Q: What does DFT-LDA give for orthorhombic C1 Te1 Zn3 [Pmmm, no. 47] (at 8 GPa)?
A: The calculated energy gap is 0.00 eV.

Task: estimate the HSE06 hybrid DFT result for HfSnO4 [Cmmm].
Answer: calculated energy gap 3.85 eV

In experiments on SnS2 (CdI2 type, berndtite, P-3m1), the band gap is 2.2 eV.
Task: estimate the r2SCAN+D3(BJ) result for tetragonal SnS2 (tin sulfide) [I-42d, no. 122].
Answer: calculated energy gap 2.24 eV

Task: estimate the HSE06 hybrid DFT result for ScAlN2 [P3m1] (on the lattice of InAlN2).
Answer: calculated energy gap 4.05 eV

Task: estimate the HSE06 hybrid DFT result for cubic spinel CdCr2O4 (spins ferromagnetic).
Answer: calculated energy gap 3.81 eV

Task: estimate the HSE06 hybrid DFT result for rhombohedral Al2 P1 Sb1 [R3m, no. 160] (-0.5% biaxial strain in the (0001) plane).
Answer: calculated energy gap 1.10 eV

Q: What does HSE03 give for tetragonal Al1 F1 H2 [P4/mmm, no. 123] (on the lattice of GaH2F)?
A: The calculated energy gap is 2.54 eV.

Experimentally, unstrained GaSb (zincblende, F-43m) has a band gap of 0.7 eV (300 K).
Q: What does DFT (PBEsol) give for zinc-blende GaSb [F-43m, no. 216] (-1.5% uniaxial strain along [111]) (remark: doubtful: the gap is so narrow that the bands may be crossed or inverted)?
A: The calculated energy gap is 0.05 eV.

Task: estimate the PBE0 result for rhombohedral Sc5Al3N8 (scandium aluminum nitride) [R-3m, no. 166] (at 4 GPa).
Answer: calculated energy gap 2.13 eV

When SnO (P4/nmm) is measured, the band gap is 0.7 eV (indirect, optical absorption).
Q: What does HSE06@PBE give for orthorhombic SnO (tin oxide) [Cmce, no. 64]?
A: The calculated energy gap is 2.09 eV.

Q: What does HSEsol give for cubic Cs2PdF6 (cesium palladium fluoride) [Fm-3m, no. 225]?
A: The calculated energy gap is 4.45 eV.

Q: What does HSE06@PBE give for cubic I1 Na3 O1 [Pm-3m, no. 221] (+2.4% biaxial strain in the (001) plane, other dimensions held)?
A: The calculated energy gap is 3.28 eV.

Q: What does r2SCAN meta-GGA give for trigonal As4 Ge3 [P31c, no. 159]?
A: The calculated energy gap is 0.31 eV.

Q: What does rSCAN give for rhombohedral Co3NiGe4 (cobalt nickel germanide) [R3, no. 146]?
A: The calculated energy gap is 0.00 eV.

As measured, MnCdTe2 (alloy, F-43m) at ambient pressure has a band gap of 2.2 eV (293 K, optical absorption edge).
Q: What does DFT-LDA give for rhombohedral MnCdTe2 (manganese cadmium telluride) [R3m, no. 160] (at 2 GPa) (remark: not the ground state; doubtful: the gap is so narrow that the bands may be crossed or inverted)?
A: The calculated energy gap is 0.11 eV.

Experimentally, unstrained InGaO3 (β-Ga2O3 type, C2/m) has a band gap of 3.3 eV (approximate).
Q: What does HSE06 hybrid DFT give for InGaO3 [R-3] (-2.4% uniaxial strain along [1-100])?
A: The calculated energy gap is 3.15 eV.